First-principles data

crystal	symmetry	system	theory	remark	result	experimental value
MgCd4Te5	R3m, No. 160	+0.75% [1-100] uniaxial strain	r2SCAN meta-GGA	-	total energy per atom referenced to zero strain 0.246 meV/atom; σ (uniaxial, tension positive) 0.300 GPa	-
Ba4Mn4Sn3Ge	I4mm, No. 107	-	r2SCAN meta-GGA	not the ground state	magnetization M 1.61 μB per atom	-
AlB2-type CrB2	-	under biaxial strain of +2.25% in the (11-20) plane, other dimensions fixed	DFT (PBEsol)	without LO-TO splitting	maximum zone-center phonon frequency (no LO-TO splitting) 909 cm^-1	-
Cs2PdF6	Fm-3m, No. 225	-	MACE-MPA-0 (machine-learned potential)	-	mean atomic volume 22.9 Å³ per atom	volume 20.25 Å³/atom (diffraction)
Bi2S3	R-3c, No. 167	-	HISS+SOC	-	calculated band gap 1.02 eV	Bi2S3 (orthorhombic, Pnma): band gap 1.3 eV
Ti3Nb3Ir2	Pmm2	-	SevenNet-0 (machine-learned potential)	-	wavenumber of the lowest-lying optical phonon at the Brillouin zone centre (negative if imaginary) 71.90 cm^-1	-
delta-AuSn	P6_3/mmc, No. 194	-	DFT (PBEsol)	-	mean density of states in a window of roughly ±0.2 eV centred on E_F 0.321 states/eV per atom; average Fermi velocity 11.43 10⁵ m/s; G_Hill 23.34 GPa; E_VRH 64.47 GPa; elastic tensor component C11 110.8 GPa; elastic tensor component C12 83.17 GPa	Young's modulus 71 GPa (δ, polycrystal, resonance)
Ba2SrMgS4	Cmmm	-	WC	-	conduction-band effective mass 0.25 m0	-
GaAl4N5	I4/m, No. 87	+1% [001] uniaxial strain	rSCAN	-	calculated min. direct gap 4.438 eV	-
ScZr2MgN	P4/mmm, No. 123	(001) in-plane biaxial strain of +2.4%	HISS	-	mean atomic volume 18.7 Å³ per atom	-
La2S2Se	Immm, No. 71	-	r2SCAN meta-GGA	without LO-TO splitting	maximum zone-center phonon frequency (no LO-TO splitting) 262 cm^-1	-
B2PAs	P-4m2	-2.4% uniaxial strain along [100]	HSE06 hybrid DFT	-	calculated band gap 1.52 eV	-
LiSr2AgO4	P4/mmm	+1.5% uniaxial strain along [001]	r2SCAN+rVV10	-	calculated band gap 1.06 eV	-
Cs4BeBi2	R-3m, No. 166	-	r2SCAN meta-GGA	-	formation enthalpy -0.44 eV atom⁻¹	-
CsCu2BiCl6	R-3	-3% uniaxial strain along [0001]	r2SCAN meta-GGA	-	calculated min. direct gap 2.275 eV	-
KBrF2	P6_3/mmc, No. 194	-	PET-MAD-S 1.6 (machine-learned potential)	-	mean atomic volume 24.1 Å³ per atom	-
ScAgTe2	R3m	-	evGW0@r2SCAN	-	calculated band gap 1.40 eV	-
NbRhCo4	F-43m, No. 216	-	PBEsol+DMFT	-	max. long-lived d moment (PM state) 0.623 μ_B; largest instantaneous d-shell magnetic moment 1.749 μ_B; mass enhancement factor 1.866	-
HfZr4Au	P4/mmm, No. 123	-	r2SCAN meta-GGA	-	crystallographic density D_x 9.310 g/cc; mean NN distance 3.078 Å; a 3.223 Å; c-axis lattice parameter 12.71 Å; average distance from the Au site to its 12 nearest neighbors 3.063 Å	-
VNi	P4/mmm	-	DFT-LDA	-	mean atomic volume 11.1 Å³ per atom	-
Ga2GeS	R-3m	-	DFT (PBEsol)	without LO-TO splitting	maximum zone-center phonon frequency (no LO-TO splitting) 173 cm^-1	-
ZrMnCoGe	F-43m, No. 216	-	GAM	-	mean atomic volume 13.6 Å³ per atom	-
Ba2CaSrTaNbO9	P3m1, No. 156	-	r2SCAN meta-GGA	-	crystallographic density D_x 5.927 g/cc; mean NN distance 2.130 Å; a 5.859 Å; c-axis lattice parameter 7.729 Å; mean separation ⟨d⟩ between barium and its 9 closest neighbors 2.898 Å; mean separation ⟨d⟩ between calcium and its 9 closest neighbors 2.807 Å	-
WNi2Cu	P4/mmm	-	DFT (PBEsol)	-	mean density of states in a window of roughly ±0.2 eV centred on E_F 0.574 states/eV per atom; average Fermi velocity 4.111 10⁵ m/s; G_Hill 95.71 GPa; E_VRH 252.3 GPa; elastic tensor component C11 385.8 GPa; elastic tensor component C12 141.7 GPa	-